PtCu4 in I4/m by AM05 => heat of formation -0.09 eV atom⁻¹
Cs2V2Br5Cl in Amm2 by PET-OMat-S (machine-learned potential) (remark: not the ground state) => heat of formation -1.45 eV atom⁻¹
La4Au3Ge in Pmm2 by MACE-MPA-0 (machine-learned potential) => heat of formation -0.81 eV atom⁻¹
Ti3WPt2 in P4/mmm by r2SCAN => heat of formation -0.68 eV atom⁻¹
TiTaAl2 in P2/m by PBEsol => heat of formation -0.13 eV atom⁻¹
AuAg in R-3m by RPA@r2SCAN => heat of formation -0.05 eV atom⁻¹ [experiment: Ag0.5Au0.5 (alloy, Fm-3m): formation enthalpy = -0.95 kcal/mol (solid solution)]
Mg2CdC3N6 in C2/m by LDA => heat of formation -0.57 eV atom⁻¹
Ba2ZnO3 in Pnma by r2SCAN+D3(BJ)-ATM => heat of formation -2.47 eV atom⁻¹
Ti2Ta2C3 in C2/m by r2SCAN => heat of formation -0.93 eV atom⁻¹
ordered Sr0.75Ca0.25Br2 in I4/mmm by SevenNet-0 (machine-learned potential) => heat of formation -2.22 eV atom⁻¹
osmium tetraphosphide in C222_1 by PET-OMat-S (machine-learned potential) => heat of formation -0.36 eV atom⁻¹
Sc4NbTe4 in C2/m by vdW-DF-cx (remark: doubtful: it includes the strain energy of another functional's geometry) => heat of formation -0.87 eV atom⁻¹
mercuric cyanamide in R-3m by PET-OMAD-S (machine-learned potential) => heat of formation 0.44 eV atom⁻¹ [experiment: HgCN2 (phase not stated): formation enthalpy = 276 kJ/mol, or 0.715 eV/atom (298 K)]
Cd3SnTe4 in I-42m by mBEEF => heat of formation -0.39 eV atom⁻¹
Zr2PtSi2 in P4/mbm by HSE06 (remark: doubtful: it includes the strain energy of another functional's geometry) => heat of formation -1.16 eV atom⁻¹
Nb2ReZn in P4/mmm by PBEsol => heat of formation -0.08 eV atom⁻¹
V3In in Pm-3n by vdW-DF3-opt1 => heat of formation 0.15 eV atom⁻¹
La2CuSiAl6 in P4mm by WC => heat of formation -0.44 eV atom⁻¹
Mn4Pd4BiSb3 in P-43m by TM (remark: doubtful: it includes the strain energy of another functional's geometry) => heat of formation -0.21 eV atom⁻¹
β-trisilicon tetranitride by r2SCAN+SOC => heat of formation -1.28 eV atom⁻¹ [experiment: formation enthalpy = -828 kJ/mol (powder, 298.15 K, fluorine combustion calorimetry)]
MnCo7 in P4/mmm by MACE-MPA-0 (machine-learned potential) => heat of formation 0.02 eV atom⁻¹
In2AlSbAs2 in P3m1 by LDA (remark: doubtful: it includes the strain energy of another functional's geometry) => heat of formation -0.19 eV atom⁻¹
CuAuZnGeSe4 in I-4 by r2SCAN => heat of formation -0.33 eV atom⁻¹
zirconium disulphide in P2_1/c by PBEsol => heat of formation -1.58 eV atom⁻¹ [experiment: ZrS2 (P-3m1): formation enthalpy = -1.98 eV/atom (powder, assessed value from the OECD NEA thermochemical review)]
Mg2GaAl2 in P2/m by PET-OMat-S (machine-learned potential) (remark: doubtful) => heat of formation -0.03 eV atom⁻¹
ScRhPtAu in Pmmm by vdW-DF-cx (remark: doubtful: it includes the strain energy of another functional's geometry) => heat of formation -0.82 eV atom⁻¹
CuGa3Bi2Se2 in P-4m2 by PET-OMat-S (machine-learned potential) => heat of formation -0.15 eV atom⁻¹
InAl3P2Sb2 in P-4m2 by mBEEF => heat of formation -0.37 eV atom⁻¹
NaTlSe2S in Cm by HSE06 => heat of formation -0.46 eV atom⁻¹
BaTlO6I in P312 by PBEsol => heat of formation -1.20 eV atom⁻¹
SrCuIn2Sn in I4mm by r2SCAN => heat of formation -0.42 eV atom⁻¹
calcium dihydride in P4_2/mnm by PET-OMAD-S (machine-learned potential) => heat of formation -0.47 eV atom⁻¹ [experiment: CaH2 (Pnma): formation enthalpy = -186.2 kJ/mol (298 K)]